* MoNb in Cmmm: DFT-PBEsol formation energy from the elements -0.09 eV/atom
* B<sub>2</sub>NP in P3m1: DFT (LDA) formation energy from the elements -0.42 eV/atom
* CuInO in P4<sub>3</sub>22: DFT-PBEsol formation energy from the elements -0.45 eV/atom
* GeTiO<sub>4</sub> in I4<sub>1</sub>md: DFT-PBE formation energy from the elements -2.26 eV/atom
* Ni<sub>3</sub>RuSi<sub>4</sub> in Pm: DFT (LDA) (remark: doubtful: it includes the strain energy of another functional's geometry) formation energy from the elements -0.61 eV/atom
* Cr<sub>3</sub>LiO<sub>8</sub> in Pnnm: DFT-PBEsol (remark: not the ground state) formation energy from the elements -1.91 eV/atom
* SnPbSSe in P3m1: revTPSS formation energy from the elements -0.45 eV/atom
* Co<sub>8</sub>IrTa<sub>2</sub>Ti in Cm: DFT (LDA) (remark: doubtful: it includes the strain energy of another functional's geometry) formation energy from the elements -0.34 eV/atom
* ordered Ge<sub>1.5</sub>Si<sub>1.5</sub>N<sub>4</sub> in R-3m: DFT-PBE (remark: doubtful) formation energy from the elements -0.41 eV/atom
* TaSi<sub>2</sub>C<sub>3</sub> in Cm: DFT-PBEsol formation energy from the elements 0.52 eV/atom
* ReV<sub>2</sub>TaS<sub>8</sub> in P2/m: rev-vdW-DF2 formation energy from the elements -0.91 eV/atom
* NaSb2 in Fd-3m: PET-OMAD-S (machine-learned potential) formation energy from the elements -0.16 eV/atom
* Cr<sub>3</sub>MnLi<sub>2</sub>O<sub>8</sub> in P6<sub>3</sub>mc: DFT-PBE formation energy from the elements -1.98 eV/atom
* ordered Zr<sub>0.5</sub>Ti<sub>0.5</sub>Se<sub>2</sub> in P-4m2: SevenNet-0 (machine-learned potential) formation energy from the elements -1.04 eV/atom
* WNb<sub>2</sub>CN<sub>2</sub> in Cm: vdW-DF-cx (remark: doubtful: it includes the strain energy of another functional's geometry) formation energy from the elements -1.08 eV/atom
* PbGe<sub>2</sub>SiO<sub>8</sub> in Cmm2: DFT-PBEsol formation energy from the elements -1.67 eV/atom
* zeta′-GaAg<sub>2</sub>: r2SCAN+rVV10 (remark: doubtful: it includes the strain energy of another functional's geometry) formation energy from the elements -0.02 eV/atom
* HfSiO<sub>4</sub> in P2<sub>1</sub>/c: DFT (r2SCAN) formation energy from the elements -3.27 eV/atom; vs experimental value: HfSiO4 (I41/amd): formation enthalpy -2050 kJ/mol, or -3.542 eV/atom (powder, 298 K, drop solution calorimetry)
* Zr<sub>2</sub>Nb<sub>3</sub>N<sub>5</sub> in R-3m: MACE-MPA-0 (machine-learned potential) formation energy from the elements -1.27 eV/atom
* WTeO<sub>6</sub> in Fm-3m: DFT-PBEsol formation energy from the elements -1.52 eV/atom
* SnPbBr<sub>4</sub> in P4/nmm: rev-vdW-DF2 (remark: doubtful: it includes the strain energy of another functional's geometry) formation energy from the elements -0.95 eV/atom
* YGa2N3 in P3m1: DFT-PBEsol (remark: doubtful: it includes the strain energy of another functional's geometry) formation energy from the elements -0.76 eV/atom
* LiBa<sub>2</sub>SbO<sub>4</sub> in P4/mmm: DFT-PBEsol formation energy from the elements -1.92 eV/atom
* ordered Mg<sub>0.5</sub>Zn<sub>0.5</sub>In<sub>2</sub>O<sub>4</sub> in F-43m: DFT-PBE formation energy from the elements -1.69 eV/atom